DFT results

Task: estimate the DFT (PBE) result for ilmenite-type KSbO3.
Answer: density 4.307 g/cm^3, ⟨dNN⟩ 2.146 angstrom, lattice parameter a 5.476 angstrom, c-axis lattice parameter 18.60 angstrom and ⟨dNN⟩ (K site, 3-fold coordination) 2.616 angstrom
In the lab, it shows a = 5.361, c = 18.211 Å (diffraction).

Task: estimate the rev-vdW-DF2 result for 1T-CrTe2 [No. 164].
Answer: net magnetization 0.8 μB per atom
In the lab, CrTe2 (P-3m1) shows a saturation moment per atom of 0.7 μB (magnetisation).

Task: estimate the DFT (PBE) result for a nanosheet of Zr2PtS3Se3.
Answer: ionization potential 5.6 eV

Task: estimate the DFT (PBE) result for TaVO5 [P2/m] (+3% biaxial strain in the (001) plane) (remark: doubtful).
Answer: electron effective mass 1.33 m_e

Task: estimate the DFT (PBEsol) result for Na2LiSbO4 [No. 187] (+1% equibiaxial strain in (0001), other strain components zero).
Answer: ⟨dNN⟩ 2.078 angstrom, shortest Sb nearest-neighbour distance 1.873 angstrom and maximum distance from Sb to its first-shell neighbors 2.100 angstrom

Task: estimate the optB88-vdW result for MgSnO3 [Pm-3m].
Answer: bulk elastic modulus 143 GPa

Q: What does DFT (PBEsol) give for InGaNAs [No. 160] ((0001) in-plane biaxial strain of +1.2%)?
A: The electronic DOS in a window of about ±0.2 eV centered on the Fermi energy is 0.281 states/eV per atom.

Task: estimate the PET-OMat-S (machine-learned potential) result for ZrNbNi2 [No. 6].
Answer: E_form -0.3 eV per atom

Task: estimate the DFT (r2SCAN) result for ZrSnS4 [P-3m1] (remark: doubtful: it includes the strain energy of another functional's geometry).
Answer: E_form -1.1 eV per atom

Q: What does DFT (r2SCAN) give for SiC [No. 194] (remark: doubtful: it includes the strain energy of another functional's geometry)?
A: The energy relative to the P63mc phase is 886.8 meV/atom.

Q: What does EAM (force field) give for Fe2Co2PtAu3 [No. 99]?
A: The bulk elastic modulus is 186 GPa.

Task: estimate the GW (G₀W₀@PBE) result for Li3SbS4 [No. 215].
Answer: calculated direct band gap 4.940 eV

Task: estimate the PET-OMat-S (machine-learned potential) result for Fe2Pt3PdNi2 [No. 25].
Answer: GH 82.82 GPa, Young's modulus E in the Hill approximation 207.4 GPa, Poisson's ratio (Voigt–Reuss–Hill average) 0.252, polycrystalline longitudinal sound velocity 4.223 km s⁻¹, shear sound speed (polycrystalline) 2.431 km s⁻¹ and elastic-constant Debye temperature TD 336.4 K

Q: What does hybrid DFT (HSE06) give for B-type Sc2O3?
A: The calculated direct band gap is 5.546 eV.
As measured, Sc2O3 (bixbyite, Ia-3) has a band gap of 6.3 eV.

Q: What does MACE-MPA-0+D3(BJ) (machine-learned potential) give for PbAl2TiO6 [No. 44]?
A: The E_form is -2.7 eV per atom.

Q: What does rSCAN give for VCo6Ge3Si3 [No. 183]?
A: The electronic DOS in a window of about ±0.4 eV centered on the Fermi energy is 0.602 states/eV per atom, the spin polarization P close to the Fermi level is 15.78 % and the maximum spin magnetic moment on a single atom is 1.814 μB.